Computed values

r2SCAN meta-GGA run on Sn4CdSeTe4 (space group R3m) (remark: doubtful: differences from other cells or methods may come from unequal k-meshes, smearings or other settings; without LO-TO splitting) finished: maximum zone-center phonon frequency (no LO-TO splitting) = 140 1/cm
HSE06 hybrid DFT run on Cs2K2NaLi3Te4 (space group Fmm2) (remark: doubtful: it includes the strain energy of another functional's geometry) finished: mixing energy relative to CsKNa2Te2 and CsKLi2Te2 in the P4mm structure = 10.02 meV/atom
PBEsol+DMFT run on TiCu3 (space group P4/mmm) finished: theoretical band gap = 0.0 eV
GGA-PBEsol run on LiCd2GaS4 (space group I-42m), +3% (001) biaxial strain finished: lowest zone-centre optic mode frequency (negative when imaginary) = 64.98 1/cm
r2SCAN meta-GGA run on ScTaN2O (space group Pmc2_1), in the unit cell of YTaN2O finished: lowest zone-centre optic mode frequency (negative when imaginary) = 69.70 1/cm, average high-frequency dielectric constant = 7.879, mean long-wavelength refractive index = 2.807
AM05 run on HfRu2Al (space group R-3m) (remark: doubtful: it includes the strain energy of another functional's geometry) finished: formation energy = -0.7 eV/atom
vdW-DF-cx run on ordered Si0.5Ge0.5 (space group Pmma) finished: theoretical band gap = 0.3 eV; vs lab value: Si0.5Ge0.5 (alloy, amorphous): optical gap = 1.45 eV (film, hydrogenated a-Si,Ge:H, about 50 at.% Ge, glow discharge, Tauc plot)
GGA-PBEsol run on tetragonal FeCo finished: near-Fermi-level density of states (DOS, window half-width ≈ 0.4 eV) = 0.896 states/eV per atom, spin polarisation near the Fermi level = -65.77 %, max. Γ phonon freq. (computed cell) = 314.2 1/cm, largest on-site spin moment = 2.696 μ_B; vs lab value: FeCo (ordered CsCl type, Pm-3m): ordered moment = 3.05 μB (for Fe, approximate)
r2SCAN meta-GGA run on Ge3Si3C2 (space group Cm) finished: near-Fermi-level density of states (DOS, window half-width ≈ 0.2 eV) = 0.070 states/eV per atom
MACE-MPA-0 (machine-learned potential) run on ScTiP2 (space group R-3m), at 10 GPa finished: lowest zone-centre optic mode frequency (negative when imaginary) = 207.1 1/cm
TM run on ZrNb2Se4Te2 (space group P3m1) (remark: doubtful: it includes the strain energy of another functional's geometry) finished: formation energy = -0.9 eV/atom
PET-OMat-S (machine-learned potential) run on Ti6MoWCo4 (space group I4/mmm) finished: lowest zone-centre optic mode frequency (negative when imaginary) = 94.17 1/cm
GGA-PBEsol run on LiPbNO (space group R3m) (remark: without LO-TO splitting) finished: maximum zone-center phonon frequency (no LO-TO splitting) = 550 1/cm
r2SCAN meta-GGA run on Sr4ZrPb3O12 (space group P-1), -1.6% (010) biaxial strain finished: lowest zone-centre optic mode frequency (negative when imaginary) = 77.56 1/cm, average high-frequency dielectric constant = 4.989, mean long-wavelength refractive index = 2.233
SevenNet-0 (machine-learned potential) run on TaNbV3 (space group Cm), pressurized to 6 GPa finished: cell volume per atom = 15 Å3/atom
GGA-PBEsol run on CsAlC2O6 (space group R-3) finished: cell volume per atom = 13 Å3/atom
AM05 run on In2Ga5Sb7 (space group R3m) (remark: doubtful: it includes the strain energy of another functional's geometry) finished: formation energy = -0.1 eV/atom
PBEsol+DMFT run on TiNiSi4 (space group R-3m) finished: largest long-lived d-shell local moment in the paramagnetic state = 0.137 μ_B, max. instantaneous d moment = 1.649 μ_B, quasi-particle mass in units of the bare band mass = 1.127
GGA-PBEsol run on Sb3Se2 (space group R-3m), -3.6% (0001) biaxial strain (remark: without LO-TO splitting) finished: maximum zone-center phonon frequency (no LO-TO splitting) = 186 1/cm
PET-MAD-S 1.6 (machine-learned potential) run on Ca3SnF2 (space group Cmcm) finished: arithmetic mean of the Voigt and Reuss shear moduli = 26.16 GPa, Hill-averaged Young's modulus = 64.79 GPa, Hill-averaged Poisson ratio = 0.238, vL (polycrystal) = 4.796 km s⁻¹, transverse sound velocity vt of the polycrystalline aggregate = 2.812 km s⁻¹, Debye temperature ΘD from the average sound velocity = 325.6 K
SG4 run on NaCuS (space group P-6m2) finished: elastic tensor component C33 = 54.49 GPa, elastic tensor component C44 = 14.16 GPa, Hill-averaged Poisson ratio = 0.285, vL (polycrystal) = 4.857 km s⁻¹, transverse sound velocity vt of the polycrystalline aggregate = 2.664 km s⁻¹, Debye temperature ΘD from the average sound velocity = 338.6 K
optB88-vdW run on Ti3Ge (space group Cmcm) finished: near-Fermi-level density of states (DOS, window half-width ≈ 0.2 eV) = 0.924 states/eV per atom
WC run on HgZn3TeS3 (space group Cm) finished: formation energy = -0.6 eV/atom
DFT-LDA run on Y2TaNbO8 (space group P2) (remark: doubtful: it includes the strain energy of another functional's geometry) finished: mixing energy relative to YTaO4 and YNbO4 in the P2/c structure = -0.035 meV/atom
HSE06 hybrid DFT run on MgMn2Hg2Te5 (space group Imm2) (remark: not the ground state) finished: formation energy = -0.6 eV/atom
GGA-PBEsol run on ordered Si0.5Ge0.5O2 (space group Pnc2) finished: lowest zone-centre optic mode frequency (negative when imaginary) = 231.8 1/cm, average high-frequency dielectric constant = 4.014, mean long-wavelength refractive index = 2.003
TASK run on Li6AsBi (space group P-6m2) finished: electron band mass = 0.30 m_e
HSEsol run on TiVSi (space group P4/nmm), uniaxial [100] strain of -1% finished: cell volume per atom = 14 Å3/atom
rVV10 run on Br (space group I4/m) (remark: without LO-TO splitting) finished: maximum zone-center phonon frequency (no LO-TO splitting) = 196 1/cm; vs lab value: Br (Cmce): highest zone-centre phonon = 301 cm⁻¹ (Raman spectroscopy)
GGA-PBEsol run on PbAg2Se2 (space group I4/mmm) (remark: without LO-TO splitting) finished: maximum zone-center phonon frequency (no LO-TO splitting) = 167 1/cm
r2SCAN meta-GGA run on CaV2Ga4 (space group I4/mmm) finished: phonon-limited basal-plane resistivity at 300 K = 39.26 μΩ·cm, c-axis ρe-ph at 300 K = 26.40 μΩ·cm, λe-ph = 0.298, electron mean free path (EMFP) at 300 K = 5.747 nm
HSE06 hybrid DFT run on MgIrGa (space group I4mm), -1% (001) biaxial strain (remark: without LO-TO splitting) finished: maximum zone-center phonon frequency (no LO-TO splitting) = 328 1/cm